Simulation summary

DFT-PBEsol gives hexagonal-diamond germanium (+2.4% (0001) biaxial strain) (remark: without LO-TO splitting) a top zone-centre optical mode of 285 1/cm. Measurements on unstrained Ge (4-layer polytype, P63/mmc) find a highest zone-centre phonon of 299 cm⁻¹ (powder, Raman). DFT (LDA) gives CaEuTi2O6 (space group I-42m) a density of states within about 0.2 eV of the Fermi energy of 0.524 states/eV per atom, a spin polarization near the Fermi level of 65.61 % and a maximum spin magnetic moment on a single atom of 6.414 μB. DFT-PBEsol gives hcp zinc a density of states within about 0.2 eV of the Fermi energy of 0.187 states/eV per atom. DFT-PBEsol gives PbCd2S3 (space group Cc) a mean atomic volume of 27 Å³ per atom. DFT (LDA) predicts that PbCd2S2Se (space group P3m1, trigonal) (remark: without LO-TO splitting) has a top zone-centre optical mode of 276 1/cm. PET-OMAD-S (machine-learned potential) predicts that SnO2 (space group C2221) has a mean atomic volume of 22 Å³ per atom. Experiment gives SnO2 (P42/mnm) a volume of 11.91 Å³/atom (diffraction). DFT-PBEsol gives CoNiGeSi (space group Pm, monoclinic) (under uniaxial strain of +1% in the [001] direction) an a of 5.255 Å, a lattice constant b of 3.175 Å, a unit cell dimension c of 5.894 Å, a density of 7.373 g cm⁻³, a mean nearest-neighbour distance of 2.285 Å and a shortest Ge–neighbor distance in the first coordination shell of 2.291 Å. DFT-PBE gives TiTaC2 (space group R3m) a density of 7.665 g cm⁻³, a mean nearest-neighbour distance of 2.063 Å, an a of 3.386 Å, a unit cell dimension c of 16.55 Å and an average nearest-neighbor distance at the 4-coordinate Ta site of 2.078 Å. DFT-PBEsol gives Cs2Ag2TiTe4 (space group P42/mcm, tetragonal) a formation energy per atom of -0.7 eV per atom. DFT (LDA) predicts that PrFe2GaBi (space group I4mm, tetragonal) has a formation energy per atom of -0.2 eV per atom. DFT-PBE gives ordered InP0.6As0.4 (space group Cm, monoclinic) (under uniaxial strain of -1.5% in the [001] direction) a mean atomic volume of 27 Å³ per atom. DFT-PBE predicts that ordered Sn0.5Ge0.5C7 (space group P-4m2, tetragonal) (-1% (001) biaxial strain) has an E_strained − E_unstrained of 3.224 meV/atom and a mean in-plane stress (negative in compression) of -6.809 GPa.